First-principles data

Within r2SCAN+rVV10, SnZnTe2 (P63mc) is found to have an average electron effective mass of 0.29 m0.

Ca2BiInS5 (Cmc21) was studied in HSE12, where its calculated energy gap equals 2.68 eV.

YGe2 (C2/m) was studied in PET-OMAD-S (machine-learned potential), where its total energy with respect to the AlB2 structure type equals -28.09 meV atom⁻¹.

Nb3CrAl2Ge2 (P3m1) was studied in PBEsol+SOC (remark: not the ground state), where its electronic density of states near the Fermi level (within about 0.2 eV) equals 0.740 states/eV per atom, its largest atomic spin magnetic moment equals 1.359 Bohr magnetons and its maximum magnitude of the site-projected orbital moment equals 0.002 Bohr magnetons.

Ni8Al2P (Immm) was studied in MACE-MPA-0 (machine-learned potential), where its V/N equals 11.6 Å³ per atom.

HgSnSeTe (R3m) was studied in rVV10, where its electronic density of states near the Fermi level (within about 0.2 eV) equals 0.432 states/eV per atom and its average Fermi velocity equals 6.853 10⁵ m/s.

BeCu2PbSe4 (I-42m) was studied in DFT (PBEsol), where its electronic density of states near the Fermi level (within about 0.2 eV) equals 0.383 states/eV per atom.

CsKSeF6 (P312) was studied in PBEsol+D3(BJ) (remark: doubtful), where its directional harmonic mean hole mass ⟨1/mh*⟩⁻¹ equals 3.714 m0.

Within PET-MAD-S 1.6 (machine-learned potential), FrKNaAuTe2 (P3m1) is found to have a lowest zone-centre optic mode frequency (negative when imaginary) of 25.41 1/cm.

rubidium tetrafluoroaurate(III) (P4/mmm) was studied in MS0, where its V/N equals 19.3 Å³ per atom. Experimentally, RbAuF4 (I4/mcm) has a volume of 18.86 Å³/atom (diffraction).

Within r2SCAN+D3(BJ), C6H2B2Cl2Se4 (P-1) is found to have an average electron effective mass of 1.16 m0.

In3GaP3Bi (Cm) was studied in PET-OMAD-S (machine-learned potential), where its formation energy equals -0.10 eV/atom.

Within TASK, HfPdPb (F-43m) is found to have a directional harmonic mean hole mass ⟨1/mh*⟩⁻¹ of 0.331 m0.

Within MACE-MPA-0 (machine-learned potential), Ge6Se5Te (C2/m) (+1% uniaxial deformation along [010], cell otherwise fixed) is found to have an E_strained − E_unstrained of 0.617 meV atom⁻¹ and a uniaxial stress (+ tensile, − compressive) of 0.822 GPa.

Within HSEsol, Ba3Al2In4 (C2/m) (in the Sr3Al2In4 lattice) is found to have an electronic density of states near the Fermi level (within about 0.2 eV) of 0.346 states/eV per atom.

ZrRuFeSi (F-43m) was studied in WC, where its calculated energy gap equals 0.24 eV.